r2SCAN+U with independent particles and HSE06's gap, where absorption reaches 1 per μm run on CoTiO3 (space group R-3), on the r2SCAN+U structure finished: calculated optical bandgap = 3.74 eV [observed: band gap = 2.28 eV]
PBE run on B2 ZrCo finished: ΔHf = -0.31 eV atom⁻¹ [observed: formation enthalpy = -0.371 eV/atom (298 K, direct synthesis calorimetry)]
B3LYP run on Na2O2 (space group P-62m) finished: unit-cell edge length a = 6.209 Å, lattice parameter c = 4.482 Å [observed: a = 6.22, c = 4.47 Å (hexagonal)]
vdW-DF2 run on SrMn2As2 (space group P-3m1) (remark: in its own antiferromagnetic order) finished: magnetization M = 0.00 μB/atom
r²SCAN run on CaB6 (space group Pm-3m) finished: atomisation energy per atom = 6.08 eV atom⁻¹
revPBE+D3 run on pyrite-type NiS2 (remark: D3 may have made this false) finished: calculated energy gap = 0.00 eV [observed: band gap = 0.3 eV (vaesite, 300 K, approximate value)]
LDA run on Bi4Si3O12 (space group I-43d) (remark: of the electrons alone, at long wavelengths) finished: n = 2.08, refractive index anisotropy (Δn) = 0.000 [observed: refractive index = 2.05 (at 589 nm)]
AM05 run on cubic Rb2S finished: calculated energy gap = 2.11 eV